## Co2MnLa in Pmmn, orthorhombic
r²SCAN+SOC results
magnetocrystalline anisotropy energy per unit volume: 0.15 MJ/m³
magnetic anisotropy energy (MAE): 0.024 meV per magnetic atom
magnetocrystalline anisotropy field μ₀H_A: 0.40 T
magnetic hardness parameter: 0.46
upper bound on (BH)_max: 171 kJ/m³

## MnNbP in Pnma, orthorhombic
r2SCAN meta-GGA results
energy difference E_non-AM − EAM between the most stable non-altermagnetic and altermagnetic orders: 27 meV per magnetic atom

## Te2SeO7 in Pmn21, orthorhombic, Te(i)
r²SCAN+rVV10 with HSE06 band edges results
remark: further charges may be stable
ε(+2/0) − Ev: 2.32 eV
Ec − ε(+2/0): 2.23 eV

## V2RuBaO8 in C2/m, monoclinic
r2SCAN meta-GGA results
barium electric field gradient (Vzz): -14.9 ×10²¹ V/m²
absolute value of the nuclear quadrupole coupling constant of barium: 85.0 MHz
highest NQR transition frequency for Ba: 42.8 MHz
ruthenium electric field gradient (Vzz): 14.2 ×10²¹ V/m²
quadrupole asymmetry parameter for ruthenium: 0.23

## VNbF6 in P-1, triclinic
GW (G₀W₀@r²SCAN) results
theoretical minimum direct energy gap: 0.97 eV
theoretical SOC-corrected band gap: 0.93 eV
energy separation between the spin-up and spin-down valence band maxima: 6.70 eV
quasiparticle weight at the valence band maximum: 0.45
quasiparticle weight at the conduction band minimum: 0.44

## Ni (111) on a LaScO3 (010) substrate
r²SCAN+rVV10 results
remark: this method failed a lab check: a work of adhesion's change between two substrates
work of separation: 1.24 J/m2
adhesion energy Wad (capped at twice the metal's surface energy): 1.24 J/m2
angle of contact: 120 deg

## GaMg2Ca8 in C2/m, monoclinic
r2SCAN meta-GGA results
magnesium electric field gradient (Vzz): -0.25 ×10²¹ V/m²
quadrupole asymmetry parameter for magnesium: 0.04
absolute value of the nuclear quadrupole coupling constant of magnesium: 1.19 MHz
highest NQR transition frequency for Mg: 0.356 MHz
quadrupole asymmetry parameter for gallium: 0.46

## Al2CaAs2O7 in R32, rhombohedral
r2SCAN meta-GGA results
rms thermal displacement of Ca atoms parallel to c at 298 K: 0.094 Å
square root of the mean-square displacement (MSD) of Ca along an axis normal to c at 298 K: 0.095 Å
rms thermal displacement of Al atoms parallel to c at 298 K: 0.092 Å
square root of the mean-square displacement (MSD) of Al along an axis normal to c at 298 K: 0.080 Å
rms thermal displacement of As atoms parallel to c at 298 K: 0.088 Å
square root of the mean-square displacement (MSD) of As along an axis normal to c at 298 K: 0.085 Å

## chalcostibite CuSbS2 in Pnma
revTPSS results
E_form: -0.20 eV/atom
measured: formation enthalpy -126.9 kJ/mol (powder, 298 K, EMF with a Cu+ solid electrolyte)

## BeZn3Se4 in P-43m, cubic, Zn(i)
r²SCAN with HSE06 band edges results
full width at half maximum of the emission band at room temperature for hole capture at charge 0: 0.41 eV

## NiCo6P4 in P-6m2, hexagonal
r²SCAN+SOC results
magnetocrystalline anisotropy energy per unit volume: 0.024 MJ/m³
magnetic anisotropy energy (MAE): 0.0059 meV per magnetic atom

## Y6Ge3S14 in P3, trigonal, n-type conduction
HSE06+SOC results
Seebeck coefficient S at room temperature and doping concentration 1e+21 cm⁻³: -40 μV K⁻¹